HSE06 predicts that C7H7N5S in C2/c has a theoretical Eg (direct) of 3.20 eV and a theoretical Eg^SOC of 3.20 eV.

HSE06 predicts that cubic Cs6O(AsO4)Br in #216 has a theoretical Eg (direct) of 3.26 eV and a theoretical Eg^SOC of 3.13 eV.

HSE06 gives rhombohedral ordered Rb0.5Li0.5PbCl3 in #146 a theoretical Eg (direct) of 4.32 eV, a theoretical Eg^SOC of 3.16 eV and a theoretical direct gap Eg,dir with spin-orbit coupling included of 3.21 eV.

HSE06 predicts that Ba5As2OSe in Cmc21 has a theoretical Eg (direct) of 1.14 eV and a theoretical Eg^SOC of 1.09 eV.

r2SCAN+rVV10 predicts that monoclinic C16H18N4S2 in #14 has a theoretical Eg (direct) of 2.16 eV.

Experimentally, CuIn5S8 (alloy, Fd-3m) has a smallest direct gap of 1.62 eV (300 K, photoresponse edge of a surface barrier) and a band gap of 1.35 eV (0 K, intrinsic resistivity and Hall effect). HSE06 predicts that monoclinic CuIn5S8 in #5 has a theoretical Eg (direct) of 1.45 eV and a theoretical Eg^SOC of 1.44 eV.

HSE06 predicts that AgAlCr4S8 in F-43m has a theoretical Eg (direct) of 2.37 eV.

HSE06 gives NaGaSi2O6 clinopyroxene a theoretical Eg (direct) of 6.55 eV and a theoretical Eg^SOC of 6.45 eV.

HSE06 predicts that Rb2ReI2Cl4 in C2/m has a theoretical Eg (direct) of 2.89 eV.

HSE06 predicts that orthorhombic CoGe in #62 has a theoretical Eg (direct) of 1.23 eV.

r²SCAN gives monoclinic NaNp2F7 in #12 a theoretical Eg (direct) of 1.89 eV and a theoretical Eg^SOC of 1.62 eV.

HSE06 gives orthorhombic RbCu2TaSe4 in #40 a theoretical Eg (direct) of 2.59 eV, a theoretical Eg^SOC of 2.55 eV and a theoretical direct gap Eg,dir with spin-orbit coupling included of 2.57 eV.